We ran PBEsol on ScRuFe2O6 in R3 and found that its mean density of states in a window of roughly ±0.2 eV centred on EF is 0.385 states/eV per atom, its spin polarization around the Fermi energy is -80.24 % and its highest spin magnetic moment among all atomic sites is 3.615 μB. We ran r²SCAN on orthorhombic ordered NiGe0.25Si0.75 in Amm2, #38 (under biaxial strain of -0.75% in the (001) plane) and found that its average volume per atom is 11.7 Å^3/atom. When Zn3Al5 in P2/m is calculated with PBEsol, the calculated band gap Eg is 0.00 eV. When monoclinic ordered Sn0.1Si0.4Ge0.5 in Cm, #8 is calculated with PBE, the d_min(Ge–first shell) is 2.415 angstrom and the d_max from Ge to its first coordination shell is 2.656 angstrom. We ran BLYP on a sheet of InGaSe2 (+1% biaxial strain in its plane) and found that its electron affinity is 4.73 eV. When orthorhombic ordered In0.5Al0.5As0.25Sb0.75 in Pmm2, #25 (under biaxial strain of +0.8% in the (100) plane) is calculated with PET-OMAD-S (machine-learned potential), the average volume per atom is 30.3 Å^3/atom. We ran PBE+D3 on orthorhombic B2C6K in Amm2, #38 and found that its calculated band gap Eg is 0.00 eV. Experiment gives unstrained AgCuS (room-temperature orthorhombic (beta), Cmc21) a band gap of 1.25 eV (powder, 300 K, diffuse reflectance). When AgCuS in Cmcm (+3% biaxial strain in the (001) plane) is calculated with revTPSS, the calculated band gap Eg is 0.39 eV. In the lab, Si (Fd-3m) shows a shear modulus of 64.1 GPa, a Young's modulus of 170 GPa (single crystal, LSI chip), a Poisson's ratio of 0.22 (polycrystal, polysilicon) and a microindentation hardness of 1150 kgf/mm². When R8 Si in R-3, #148 is calculated with SCC-DFTB (tight binding), the G_Hill is 61.92 GPa, the VRH-averaged elastic modulus E is 154.0 GPa, the total-energy difference E − E_Cmcm is 98.11 meV/atom, the Poisson's ratio from the Hill-averaged bulk and shear moduli is 0.244 and the Vickers hardness (empirical model) is 9.350 GPa. We ran PW91 on rhombohedral GaO3Y in R-3c, #167 and found that its directional harmonic mean hole mass ⟨1/mh*⟩⁻¹ is 1.181 mₑ. We ran GFN1-xTB (tight binding) on trigonal ordered Sn0.2Si0.8C in P3m1, #156 (under biaxial strain of +0.5% in the (11-20) plane) and found that its average volume per atom is 11.7 Å^3/atom. When rhombohedral B2LaS6Sc in R-3, #148 is calculated with PBEsol, the directional harmonic mean hole mass ⟨1/mh*⟩⁻¹ is 0.658 mₑ. When Ba2SnTiO6 in Fm-3m (-3% uniaxial strain along [110], other dimensions held) is calculated with PBEsol, the σ_uniaxial (tensile > 0) is -10.12 GPa. We ran revPBE on LiCaBi in F-43m and found that its ΔEf is -0.70 eV per atom. Measurements on NaAgO (I4/mmm) find a = 9.52, c = 4.617 Å. We ran PBE on NaAgO in I4/mmm and found that its density ρ is 4.551 g cm⁻³, its average distance from each atom to its closest neighbor is 2.176 angstrom, its lattice parameter a is 9.557 angstrom, its unit-cell parameter c is 4.693 angstrom and its ⟨d⟩ from the Na site to its 4 NNs is 2.380 angstrom. We ran r²SCAN on orthorhombic SnYZn in Imma, #74 and found that its calculated band gap Eg is 0.00 eV. In the lab, Al (Fm-3m) shows a volume of 16.60 Å³/atom (diffraction). When hexagonal close-packed Al is calculated with PBEsol, the average volume per atom is 16.4 Å^3/atom. When β-BaO8P2Zr is calculated with PBEsol, the calculated min. direct gap is 4.033 eV. When orthorhombic CoMnNi2 in Pmmm, #47 (ε = -2.4% along [100], all other strain components zero) is calculated with PET-OMat-S (machine-learned potential), the ΔE vs. the undeformed cell is 4.597 meV/atom and the σ_uniaxial (tensile > 0) is -4.738 GPa. We ran LAK on monoclinic NTiW in Cm, #8 (under biaxial strain of -0.75% in the (001) plane) and found that its mean density of states in a window of roughly ±0.2 eV centred on EF is 0.316 states/eV per atom. When trigonal Au3PdSn in P3m1, #156 (under biaxial strain of -2.25% in the (0001) plane) is calculated with revTPSS, the mean density of states in a window of roughly ±0.2 eV centred on EF is 0.430 states/eV per atom. Experimentally, GaP (F-43m) has a shear modulus of 56.5 GPa, a Young's modulus of 140 GPa, a C11 of 141.2 GPa (zincblende, single crystal, 300 K, n-type, 1-8e16 cm-3), a C12 of 62 GPa (zincblende, 300 K), a C44 of 70.47 GPa (zincblende, single crystal, 300 K, n-type, 1-8e16 cm-3) and a Poisson's ratio of 0.31 (single crystal). We ran PET-OMAD-S (machine-learned potential) on zinc-blende GaP in F-43m, #216 and found that its G_Hill is 44.99 GPa, its VRH-averaged elastic modulus E is 113.3 GPa, its elastic constant C11 is 118.9 GPa, its elastic constant C12 is 58.17 GPa, its elastic constant C44 is 58.54 GPa and its Poisson's ratio from the Hill-averaged bulk and shear moduli is 0.259. When a sheet of MgCuCl4 is calculated with PBEsol, the magnetization M is 0.17 μB per atom. We ran LDA on TiTaNbO6 in C2/m (remark: doubtful: it includes the strain energy of another functional's geometry) and found that its ΔEf is -3.12 eV per atom.